Computed values

We ran PBE on TiMoH in Cm (-0.8% biaxial strain in the (100) plane) and found that its longest Ti–neighbour distance in the first coordination sphere is 1.895 Å and its out-of-plane strain ε_⊥ for the (100) orientation is 0.488 %.

When Li₂TaNbO₆ in R-3 (+0.8% [1-100] uniaxial strain) is calculated with PBE (remark: doubtful), the directional harmonic mean hole mass ⟨1/m_h*⟩⁻¹ is 1.880 m0.

When BaCaTi₂O₆ in Cmcm is calculated with PBE (remark: doubtful), the m_e* is 0.64 m0.

We ran PET-OMat-S (machine-learned potential) on Na₆SiS in P-6m2 and found that its mean atomic volume is 25.7 Å3/atom.

We ran optB88-vdW on Pt3SSe5 in P3m1 and found that its mean atomic volume is 21.7 Å3/atom.

We ran PBEsol on Ni₂AuAg in Pmm2 and found that its enthalpy of formation is 0.23 eV per atom.

We ran PBEsol on PtFe in Pm-3m (lattice fixed to that of MnFe) and found that its nearest-neighbor distance averaged over all atoms is 2.401 Å and its average distance from the Pt site to its 8 nearest neighbors is 2.401 Å.

We ran PBEsol on MgCdSSe in R3m and found that its mean atomic volume is 20.0 Å3/atom.

In the lab, AgAlSe2 (I-42d) shows a volume of 23.83 Å³/atom (diffraction). We ran PET-OMAD-S+D3(BJ) (machine-learned potential) on chalcopyrite AgAlSe₂ and found that its mean atomic volume is 23.3 Å3/atom.

When LuIn₃ in Pm-3m is calculated with r²SCAN (remark: doubtful), the mean Fermi speed is 7.560 10⁵ m/s.

We ran WC on RuB2-type OsB₂ (at a pressure of 4 GPa) and found that its DOS near E_F (about ±0.2 eV) is 0.208 states/eV per atom.

We ran HSEsol on Sc₂AlGa₃N₆ in Cm (at a pressure of 1.5 GPa) and found that its computed band gap is 3.13 eV.

When monoclinic MgWO₄ (-3% biaxial strain in (010), no Poisson relaxation) is calculated with MACE-MPA-0+D3(BJ) (machine-learned potential), the elastic strain energy is 22.70 meV/atom and the mean biaxial stress (tension positive) is -11.63 GPa.

We ran PBE on Sn13Si3 in P3m1 and found that its computed band gap is 0.00 eV.

We ran PBE on Ta₂WNbSe₈ in P3m1 (remark: doubtful: it includes the strain energy of another functional's geometry) and found that its enthalpy of formation is -0.73 eV per atom.

When ZrSe₂ in P-3m1 is calculated with PBE+D3(BJ) (remark: doubtful), the mean atomic volume is 24.3 Å3/atom.